1. Bi3InS6 [P21/m], (010) surface, 6.0 Å film: DFT (LDA) computed band gap 1.21 eV
2. Ge3Se4 [C2/m], (010) surface, 9.3 Å film: DFT (r2SCAN) computed band gap 0.00 eV
3. L12 Co₃Ta, (311) facet, 6.5 Å slab: DFT (PBEsol) computed band gap 0.00 eV
4. orthorhombic AuCa₂N [Cmcm, No. 63]: HSE06+D3(BJ) computed band gap 0.00 eV
5. tetragonal SeTa₂ [P4/nmm, No. 129]: r2SCAN+D3(BJ) computed band gap 0.00 eV; vs experiment: band gap 0 eV (a metal, no gap)
6. monoclinic S₄Se₂Sn₂Ta [C2/m, No. 12], 2D sheet, 1-layer: r2SCAN+D3(BJ) computed band gap 0.00 eV
7. trigonal Ag₂In₂MgSr [P3̄m1, No. 164], (112̄0) facet, 9.4 Å slab: DFT (r2SCAN) computed band gap 0.00 eV
8. hexagonal Cu₆SeTe₂Y₆ [P6̄2m, No. 189]: DFT (LDA) computed band gap 0.00 eV